## α-MnTe, uniaxial [1-100] strain of -0.5%
PBE results
net spin moment: 0.00 μB/atom

## monoclinic LiCrAs2O7 (space group C2)
PBE+U results
net spin moment: 0.27 μB/atom

## tetragonal CdMnTe2 (space group P4/mmm), at the lattice parameters of CdZnTe2
PBEsol results
net spin moment: 1.17 μB/atom

## orthorhombic Ba4FeVO8 (space group Cmmm)
PBE+U results
net spin moment: 0.00 μB/atom

## orthorhombic Rb2CdCoF6 (space group Cmmm)
PBE+U results
net spin moment: 0.30 μB/atom

## CaCoSi2O6 (space group C2/c), +1% uniaxial strain along [010]
PBEsol+U results
net spin moment: 0.30 μB/atom

## rhombohedral Mn3SnN (space group R-3m), ε_biax = +2.4% in the (0001) plane
r²SCAN results
net spin moment: 0.00 μB/atom
expt.: unstrained Mn3SnN (perovskite, Pm-3m): saturation moment per atom = 0.396 μB (ferromagnetic, per Mn atom)

## monoclinic Fe5Ni3 (space group C2), uniaxial [010] strain of -1.5%
PBEsol results
net spin moment: 1.76 μB/atom
expt.: unstrained Fe0.625Ni0.375 (alloy): saturation moment per atom = 1.914 μB (2 K, mean moment, mainly fcc)

## AgCu3V2F12 (space group Cmmm)
r²SCAN results
net spin moment: 0.18 μB/atom

## monoclinic Fe3Ni2 (space group C2/m), uniaxial [001] strain of -0.75%
PBE results
net spin moment: 1.80 μB/atom
expt.: unstrained Fe0.6Ni0.4 (alloy, Fm-3m): saturation moment per atom = 1.78 μB (magnetisation)

## tetragonal TiCo2Ni (space group P4/mmm), ε_biax = -0.8% in the (100) plane
LDA results
net spin moment: 0.30 μB/atom

## monoclinic Cr3MoAs4 (space group P2/m)
r²SCAN results
net spin moment: 1.15 μB/atom

## monoclinic CoNi2RuSi4 (space group Pm), at a pressure of 6 GPa
LDA results
net spin moment: 0.02 μB/atom

## rhombohedral BiFeO3 (space group R3c)
HSE06 results
remark: not the ground state
net spin moment: 1.00 μB/atom
expt.: BiFeO3 (perovskite): saturation moment per atom = 0.01 μB (in a saturating field, 5 K, weak ferromagnetism of canted antiferromagnet, epitaxial film, SQUID magnetometry)

## trigonal Zn2V2Ta2O9 (space group P-3c1)
r²SCAN results
net spin moment: 0.00 μB/atom

## CoRhAs (space group P-62m), at 6 GPa
LDA results
net spin moment: 0.34 μB/atom

## L12 Ni3Fe (space group Pm-3m)
r²SCAN results
net spin moment: 1.31 μB/atom
expt.: saturation moment per atom = 1.2 μB (Cu3Au type, 0 K, ordered state)

## monoclinic CoPd (space group C2/m), ε_biax = -1% in the (100) plane
PBE results
net spin moment: 1.10 μB/atom
expt.: unstrained CoPd (phase not stated): saturation moment per atom = 1.16 μB

## RuIr2NbO8 (space group Cmm2), +1.6% uniaxial strain along [001]
vdW-DF-cx results
net spin moment: 0.00 μB/atom

## rhombohedral Pd2Co3 (space group R-3m), +1.6% biaxial strain in (001), no Poisson relaxation
PBEsol results
net spin moment: 1.20 μB/atom

## MoVS4 (space group P-6m2)
PBE+D3(BJ) results
net spin moment: 0.12 μB/atom

## orthorhombic Ba3TiMn2O9 (space group Cmm2)
r²SCAN results
net spin moment: 0.40 μB/atom

## tetragonal MnCoNi6 (space group P4/mmm), uniaxial [001] strain of -0.5%
PBE results
net spin moment: 1.13 μB/atom

## tetragonal CoNi2Al3 (space group P4/mmm)
WC results
net spin moment: 0.05 μB/atom

## perovskite KNiF3, +3% biaxial strain in (001), no Poisson relaxation
PBE results
net spin moment: 0.00 μB/atom

## CeVO4 (space group I41/amd), +0.8% biaxial strain in the (100) plane
PBE results
net spin moment: 0.17 μB/atom

## trigonal VPt2Se4Te2 (space group P-3m1), at a pressure of 2 GPa
vdW-DF-cx results
net spin moment: 0.16 μB/atom

## tetragonal CoNi6Cu (space group P4/mmm), uniaxial [001] strain of +0.8%
PBEsol results
net spin moment: 0.67 μB/atom

## tetragonal BaMnSb2 (space group I4/mmm), ε_biax = -2.4% in the (100) plane
LDA results
net spin moment: 0.00 μB/atom

## tetragonal W2MnB2 (space group P4/mbm)
PBE results
net spin moment: 0.39 μB/atom

## tetragonal MnFePtNi5 (space group P4/mmm), ε_biax = -3% in the (100) plane
PBE results
net spin moment: 1.21 μB/atom

## tetragonal ordered CoGe0.4Si0.6 (space group P4/mmm)
TPSS results
net spin moment: 0.33 μB/atom